Simulation summary

LaAg2 (P6/mmm, #191) | PET-OMat-S (machine-learned potential) (remark: without LO-TO splitting) | top zone-centre optical mode: 141 cm⁻¹
SnSSe, sheet, -0.8% biaxial strain in its plane | PBE (remark: without LO-TO splitting) | top zone-centre optical mode: 316 cm⁻¹
NaAsS2 (R-3m), at 4.5 GPa | PBEsol | stiffness matrix element C33: 103.6 GPa | stiffness matrix element C44: 45.58 GPa
NiS (Fm-3m, #225), ε_biax = +1% in the (001) plane | r2SCAN | average volume per atom: 13.2 Å³ per atom [experiment: unstrained NiS (R3m): volume = 14.02 Å³/atom (diffraction)]
YScTa2O8 (C2, #5), +2.25% [100]/[010] shear strain | LDA (remark: doubtful) | conduction-band effective mass: 1.46 m₀
Ta3WC4 (R-3m, #166), uniaxial strain ε = -2% along [0001] | rev-vdW-DF2 | electronic DOS in a window of about ±0.2 eV centered on the Fermi energy: 0.335 states/eV per atom
W4Hf3Si5 (Cm, #8), ε_biax = -1.5% in the (001) plane | PET-OMAD-S (machine-learned potential) | average volume per atom: 16.0 Å³ per atom
CoAu2Ag (Pmm2), +1% biaxial strain in the (001) plane | PBE | longest Ag bond length in the first coordination shell: 2.915 Å | relative change in the (001) interplanar spacing: -1.341 %
Ga4P (P-43m, #215) | rev-vdW-DF2 | density: 4.979 g/cm³ | avg. NN distance rNN: 2.419 Å | unit-cell parameter a: 4.693 Å | average nearest-neighbor distance at the 4-coordinate P site: 2.419 Å
Nb2VRu3Si3 (Amm2, #38) | optB88-vdW | electronic DOS in a window of about ±0.2 eV centered on the Fermi energy: 0.826 states/eV per atom
MnZnTe2 (R3m, #160) | MACE-MPA-0 (machine-learned potential) (remark: not the ground state) | relative total energy (P-3m1 phase taken as zero): -144.6 meV atom⁻¹
Nb3VWC5 (R3m, #160) | r2SCAN | density: 8.961 g/cm³ | avg. NN distance rNN: 2.182 Å | unit-cell parameter a: 3.115 Å | unit-cell edge length c: 37.94 Å | average nearest-neighbor distance at the 6-coordinate Nb site: 2.225 Å
Sr2CuWO6 (Fm-3m, #225) | PBEsol | ΔEf: -2.33 eV per atom
zinc-blende CdS (F-43m), -0.75% biaxial strain in the (111) plane | PBEsol | unit-cell parameter a: 5.817 Å | density: 4.875 g/cm³ | avg. NN distance rNN: 2.518 Å | minimum distance from S to its nearest neighbors: 2.518 Å | longest S bond length in the first coordination shell: 2.521 Å | relative change in the (111) interplanar spacing: 0.690 % [experiment: unstrained CdS (cubic, F-43m): a = 5.832 Å (300 K), density = 4.82 g/cm³]
MgCdHg2Te4 (Pmm2), -0.75% uniaxial strain along [001] | r2SCAN | energy relative to the unstrained structure: 0.146 meV atom⁻¹ | uniaxial stress (+ tensile, − compressive): -0.163 GPa
Al3P2Sb (P3m1, #156) | PBEsol (remark: without LO-TO splitting) | top zone-centre optical mode: 429 cm⁻¹